* TaLaBa2Se6 (R-3): HSE06 elastic constant C13 32.17 GPa, elastic constant C33 63.62 GPa, elastic constant C44 12.20 GPa, Poisson's ratio (Hill average) 0.389, longitudinal speed of sound in a polycrystal 3.386 km/s, transverse speed of sound in a polycrystal 1.443 km/s
* Ag2CdGeTe4 (I-4): PBEsol shear modulus (Hill average) 14.57 GPa, Young's modulus (Hill average) 39.57 GPa, elastic constant C11 59.00 GPa, elastic constant C12 39.99 GPa, elastic constant C13 40.86 GPa, elastic constant C33 57.14 GPa
* Li8SF6 (R-3): PBEsol shear modulus (Hill average) 22.21 GPa, Young's modulus (Hill average) 57.47 GPa, elastic constant C11 91.86 GPa, elastic constant C12 40.70 GPa, elastic constant C13 24.43 GPa
* CaCdRuZn3 (R3m): PET-OMAD-S (machine-learned potential) volume 16.7 Å³/atom
* Ga2Si4O11 (P-1): r²SCAN+D3(BJ) formation energy -2.69 eV/atom
* PdSrH4 (Immm): vdW-DF2 lowest optical phonon at the zone centre (negative if imaginary) 92.81 cm⁻¹
* BaCd2N2 (P-3m1): r2SCAN lowest optical phonon at the zone centre (negative if imaginary) 85.08 cm⁻¹
* GaVO4 (gallium vanadate) (C2/m), with the lattice vectors of AlVO4: evGW0@r²SCAN theoretical band gap 4.47 eV
* AgYTe2 (P2/m): HSE06 theoretical smallest direct gap 1.665 eV
* AuRb2Cl (Fm-3m): PBEsol mean electron effective mass 0.51 m_e
* Ag2BeSiS4 (I-4): PET-OMAD-S (machine-learned potential) elastic constant C44 24.70 GPa, Poisson's ratio (Hill average) 0.361, longitudinal speed of sound in a polycrystal 5.014 km/s, transverse speed of sound in a polycrystal 2.340 km/s, elastic Debye temperature 296.3 K
* Tl2RbKO2 (Cm), -0.8% (010) biaxial strain: r²SCAN+D3(BJ) energy relative to the unstrained cell 0.517 meV/atom, mean in-plane stress, positive in tension -0.439 GPa
* WYMgSrO6 (Cm): MACE-MPA-0 (machine-learned potential) volume 13.5 Å³/atom
* B19 AuTi (Pmma), -3% (100) biaxial strain: r2SCAN density of states within about 0.2 eV of the Fermi level 0.718 states/eV per atom, mean Fermi velocity 3.728 10⁵ m/s, spin polarisation near the Fermi level 23.64 %, largest spin moment on one atom 0.935 μB, energy relative to the unstrained cell 29.70 meV/atom, mean in-plane stress, positive in tension -10.14 GPa; vs measured: unstrained AuTi (orthorhombic Pmma): ordered moment 0.15 μB (for Ti, neutron diffraction)
* Ag2InAlS2Se2 (P1): PBEsol mean electron effective mass 0.11 m_e
* NbTaIn2O8 (P2), +1.5% (010) biaxial strain: PBEsol volume 12.2 Å³/atom